Computed values

L10 PdPt was studied in EAM (force field), where its average volume per atom equals 14.7 Å³/atom.
TaSb$_2$ in I4/mmm was studied in DFT-r2SCAN, where its average volume per atom equals 21.4 Å³/atom.
Within mBEEF, Sn in Pm-3n is found to have an average volume per atom of 26.8 Å³/atom. Experiment gives Sn (I41/amd) a volume of 27.05 Å³/atom (diffraction).
Within HISS, MgCaCs$_2$As$_2$ in P-4m2 is found to have an average volume per atom of 33.8 Å³/atom.
Mg2Lu2Zr in I4/mmm was studied in DFT-r2SCAN, where its average volume per atom equals 25.2 Å³/atom.
Within DFT-HSE06, Si$_2$CSn in Fmm2 (biaxial ε$_∥$ = +1.5%, (010) plane) is found to have an average volume per atom of 18.9 Å³/atom.
PtCo$_5$Mo$_2$ in Amm2 was studied in DFT-r2SCAN, where its average volume per atom equals 12.2 Å³/atom.
Within HISS, AlRu$_2$Nb in Fm-3m (+1.5% strain applied along the [111] axis) is found to have an average volume per atom of 14.3 Å³/atom. In experiments on unstrained AlRu2Nb (Fm-3m), the volume is 14.43 Å³/atom (diffraction).
Within r2SCAN+rVV10, CrCu$_2$O$_2$ in P-3m1 (remark: not the ground state) is found to have an average volume per atom of 11.0 Å³/atom.
LuKO$_2$ in R-3m was studied in SCAN, where its average volume per atom equals 15.1 Å³/atom.
CuSrSi in I4$_1$md was studied in DFT-HSE06, where its average volume per atom equals 22.5 Å³/atom.
Sr3PbTe4 in P4/mmm was studied in TM, where its average volume per atom equals 36.1 Å³/atom.